First-principles data

W₃CrC₂N₂ [P3m1] was studied in hybrid DFT (HSE06), where its formation energy per atom equals 0.00 eV per atom.
In the lab, MgV2O6 (C2/m) shows a formation enthalpy of -526.19 kcal/mol (298 K). MgV2O6 [P-31m] was studied in DFT (PBEsol), where its formation energy per atom equals -2.44 eV per atom.
Within DFT (r2SCAN), Ga₂Al₂N₃As [P3m1] is found to have a formation energy per atom of -0.66 eV per atom.
Within DFT (r2SCAN), Al₂Ti₆PN [C2/m] is found to have a formation energy per atom of -0.86 eV per atom.
Within DFT (LDA), Co3Ni5Sn4 [P3m1] (remark: doubtful: it includes the strain energy of another functional's geometry) is found to have a formation energy per atom of 0.00 eV per atom.
Fe₆VTi₅ [Immm] was studied in DFT (PBEsol), where its formation energy per atom equals -0.42 eV per atom.
Within r²SCAN-L, W₂S₂TeSe [Imm2] (remark: doubtful: it includes the strain energy of another functional's geometry) is found to have a formation energy per atom of -0.51 eV per atom.
LuBaTe₂F [P4/mmm] was studied in hybrid DFT (HSE06), where its formation energy per atom equals -2.43 eV per atom.
La3FeInS7 [P63] was studied in DFT (PBEsol) (remark: not the ground state), where its formation energy per atom equals -1.56 eV per atom.
AlRh₇ [Fm3̄m] was studied in DFT (r2SCAN), where its formation energy per atom equals -0.29 eV per atom.
Within DFT (PBEsol), orthorhombic VLiPO₅ is found to have a formation energy per atom of -2.43 eV per atom.
TiCuLa₃Se₇ [P6₃] was studied in PET-OMat-S (machine-learned potential), where its formation energy per atom equals -1.58 eV per atom.
Cd₂GeSe₄ [I4̄2m] was studied in DFT (PBEsol), where its formation energy per atom equals -0.42 eV per atom.
Within DFT (PBEsol), cesium lithium tungstate [I4̄] is found to have a formation energy per atom of -2.22 eV per atom.
GaInCl₆ [C2] was studied in DFT (r2SCAN) (remark: doubtful: it includes the strain energy of another functional's geometry), where its formation energy per atom equals -1.32 eV per atom.
Al₅NiIrRu₃ [P4mm] was studied in DFT (r2SCAN), where its formation energy per atom equals -0.81 eV per atom.
When Pt2Si (I4/mmm) is measured, the formation enthalpy is -190 kJ/mol, or -0.64 eV/atom (298.15 K, calorimetry). Within DFT (r2SCAN), diplatinum silicide [P6₃/mmc] is found to have a formation energy per atom of -0.44 eV per atom.
Within PET-OMat-S (machine-learned potential), PtW₂Ta [Fm3̄m] is found to have a formation energy per atom of 0.18 eV per atom.
Within HSE06+D3(BJ), PtTiSe₂Te₂ [P3m1] (remark: doubtful: it includes the strain energy of another functional's geometry) is found to have a formation energy per atom of -0.70 eV per atom.
Co₂Ge₃Si [Aem2] was studied in DFT (r2SCAN), where its formation energy per atom equals -0.09 eV per atom.
Within SCAN+rVV10, Ga₂InTe₄ [Pm] (remark: doubtful: it includes the strain energy of another functional's geometry) is found to have a formation energy per atom of -0.23 eV per atom.
GeGaPSe [P3m1] was studied in SCAN (remark: doubtful: it includes the strain energy of another functional's geometry), where its formation energy per atom equals -0.30 eV per atom.
Within DFT (r2SCAN), Zn₂Co₉Fe [P4/mmm] (remark: doubtful: it includes the strain energy of another functional's geometry) is found to have a formation energy per atom of 0.02 eV per atom.
Within r²SCAN+rVV10, Ge₂SbTe₂Se [Pm] is found to have a formation energy per atom of -0.03 eV per atom.